Simulation summary

Crystal  Symmetry  Case  Theory  Remark  Result  measured
GeSSe  -  isolated sheet, strained +1.5% along both in-plane axes  DFT-LDA  doubtful  conduction band minimum below the vacuum level 6.09 eV  -
Zr4Se3S5  No. 8  -  PBE+D3(BJ)  -  computed band gap Eg 0.39 eV  -
YSc2N3 (yttrium scandium nitride)  No. 164  -  SevenNet-l3i5 (machine-learned potential)  -  modulus of rigidity (Hill average) 121.3 GPa; aggregate Young's modulus Y (VRH) 296.0 GPa; elastic stiffness coefficient c11 335.6 GPa; elastic stiffness coefficient c12 96.60 GPa; elastic stiffness coefficient c13 91.86 GPa; elastic stiffness coefficient c33 353.2 GPa  -
zinc-blende FeN  F-43m  -1.2% biaxial strain in the (001) plane  GGA-PBEsol  -  volume 9.1 Å³/atom  unstrained FeN (F-43m): volume 9.99 Å³/atom (diffraction)
EuVO2S  No. 123  -  GGA-PBEsol  doubtful  electronic density of states near the Fermi level (within about 0.2 eV) 0.933 states/eV per atom; spin polarisation in the vicinity of the Fermi level 62.88 %  -
TaNbP2 (tantalum niobium phosphide)  No. 25  Pmm2 ordering, 38% unlike pairs  r²SCAN  -  volume 15.8 Å³/atom  -
TiNbGe2 (titanium niobium germanide)  No. 166  -  GGA-PBE  -  formation energy per atom -0.31 eV per atom  -
MgZnO2 (magnesium zinc oxide)  No. 115  -  PET-MAD-S 1.6+D3(BJ) (machine-learned potential)  without LO-TO splitting  highest Γ-point phonon frequency 556 cm-1  -
B6AlSb7  R3  -  GGA-PBE  -  calculated density 5.657 g/cm^3; avg. NN distance rNN 2.310 angstrom; unit-cell parameter a 10.12 angstrom; c 9.384 angstrom; average nearest-neighbor distance at the 4-coordinate B site 2.308 angstrom  -
GeSb2Se4  No. 119  pressure: 2 GPa  DFT-LDA  -  volume 24.1 Å³/atom  -
TiSi2O6  No. 5  -  SevenNet-0 (machine-learned potential)  -  volume 15.9 Å³/atom  -
SnRuAs2 (tin ruthenium arsenide)  No. 160  pressure: 2 GPa  GGA-PBEsol  -  electronic density of states near the Fermi level (within about 0.2 eV) 0.567 states/eV per atom; Fermi-surface average of vF 4.871 10⁵ m/s  -